First-principles data

At the rev-vdW-DF2 level, SnMgSTe in R3m shows a calculated band gap of 0.19 eV. According to DFT (r2SCAN), CoTi2 in Fm-3m has a calculated band gap of 0.00 eV. When CoTi2 (Fd-3m) is measured, the band gap is 0 eV (a metal, no gap). At the DFT-PBEsol level, ordered InP$_{0.4}$Sb$_{0.6}$ in Imm2 (+2% [010] uniaxial strain) shows a calculated band gap of 0.00 eV. At the DFT (LDA) level, calcium disilicide in Fm-3m shows a calculated band gap of 0.00 eV. Experimentally, CaSi2 (6-layer polytype, R-3m) has a band gap of 0 eV (metallic, no gap). According to HSE06+D3(BJ), Li$_{2}$TaAsO$_{6}$ in R3 has a calculated band gap of 4.27 eV. According to GLLB-SC, 2H-copper gallium oxide in P6$_{3}$/mmc has a calculated band gap of 2.11 eV. When CuGaO2 (Pna21) is measured, the band gap is 1.47 eV (powder, diffuse reflectance absorption edge). According to B3LYP, CaCl2 in P42/mnm has a calculated band gap of 7.21 eV. Measurements on CaCl2 (Pnnm) find a band gap of 10.5 eV (single crystal, XPS and quantum yield). At the PBE+D3(BJ) level, ordered MoSe$_{1.5}$Te$_{0.5}$ in Pmn2$_{1}$ shows a calculated band gap of 0.71 eV. Experiment gives MoSe1.5Te0.5 (alloy, P63/mmc) an optical gap of 1.42 eV (1 layer, photoluminescence peak). According to DFT-PBE, HfWTi$_{2}$O$_{8}$ in P-4m2 has a calculated band gap of 0.00 eV. According to r²SCAN+rVV10, AlB$_{3}$N$_{4}$ in P-6m2 has a calculated band gap of 3.95 eV. According to GW (G₀W₀@PBE), ordered Hf$_{0.5}$Ti$_{0.5}$O$_{2}$ in P-4m2 has a calculated band gap of 3.95 eV. In experiments on Hf0.5Ti0.5O2 (orthorhombic, Pbcn), the optical gap is 3.42 eV (film, as deposited, indirect allowed transition, XPS Hf:Ti 0.48:0.52, optical absorption). According to DFT-PBEsol, RuCo in P3m1 has a calculated band gap of 0.00 eV.